Volume, by material and method

C8H21NO4S (P-1): calculated: r2SCAN+rVV10 7.92 Å³/atom; rVV10 8.035 Å³/atom | measured: 8.43 Å³/atom (295 K, diffraction)
Ba3Mn2O8 (R-3m): calculated: r²SCAN 15.55 Å³/atom; HSE 15.6 Å³/atom; GGA-PBEsol 15.11 Å³/atom | measured: 15.53 Å³/atom (295 K, diffraction)
Li2P2S6 (C2/m): calculated: SevenNet-l3i5+D3(BJ) (machine-learned potential) 19.52 Å³/atom; GGA-PBE 21.97 Å³/atom; r²SCAN 21.25 Å³/atom | measured: 20.67 Å³/atom (diffraction)
LiBC4O8 (Pnma): calculated: r²SCAN 11.32 Å³/atom | measured: 11.37 Å³/atom (295 K, diffraction)
claudetite I (As2O3): calculated: GGA-PBEsol 15.68 Å³/atom; GGA-PBE 18.96 Å³/atom; PBE0 18.2 Å³/atom | measured: 16.56 Å³/atom (diffraction); 15.74 Å³/atom (diffraction); 15.30 Å³/atom (diffraction); 16.34 Å³/atom (298 K, diffraction)
Ag2Hg7P8I6 (C2/m): calculated: r2SCAN+rVV10 25.95 Å³/atom | measured: 25.70 Å³/atom (173 K, diffraction)
C5H9N2O8Yb (C2221): calculated: r2SCAN+rVV10 9.95 Å³/atom | measured: 10.16 Å³/atom (296 K, diffraction)
BaCa(HPO4)2 (P21/c): calculated: r²SCAN 12 Å³/atom | measured: 11.91 Å³/atom (293 K, diffraction)
rhombohedral GaF3: calculated: HSE 12.22 Å³/atom; PBE0 12.19 Å³/atom; r²SCAN 11.52 Å³/atom | measured: 11.77 Å³/atom (293 K, diffraction)
K2Cu(SO4)2·6H2O (P21/c): calculated: r2SCAN+U+rVV10 10.1 Å³/atom; r2SCAN+U 10.41 Å³/atom; r²SCAN 10.43 Å³/atom | measured: 10.56 Å³/atom (diffraction); 10.62 Å³/atom (diffraction)
Zr5CuBi3 (P63/mcm): calculated: r2SCAN+rVV10 21.65 Å³/atom; r²SCAN 21.9 Å³/atom; GGA-PBEsol 21.25 Å³/atom | measured: 22.81 Å³/atom (293 K, diffraction)
CoSn2 (I4/mcm): calculated: r²SCAN 18.05 Å³/atom; GGA-PBE 18.59 Å³/atom; HSE 17.7 Å³/atom | measured: 18.42 Å³/atom (diffraction)
C6H7NO3S (Pca21): calculated: r2SCAN+rVV10 10.27 Å³/atom | measured: 10.55 Å³/atom (120 K, diffraction)
C6H11F6N2P (P21/c): calculated: PET-OMat-S+D3(BJ) (machine-learned potential) 9.587 Å³/atom; r2SCAN+rVV10 9.129 Å³/atom; LDA 8.634 Å³/atom | measured: 9.88 Å³/atom (173 K, diffraction)
CrH2C4PO4 (Cmce): calculated: rVV10 13.97 Å³/atom; LDA+U 12.03 Å³/atom; r2SCAN+rVV10 13.57 Å³/atom | measured: 14.39 Å³/atom (123 K, diffraction)
C4H2O3 (P212121): calculated: r2SCAN+rVV10 10.82 Å³/atom | measured: 11.48 Å³/atom (130 K, diffraction)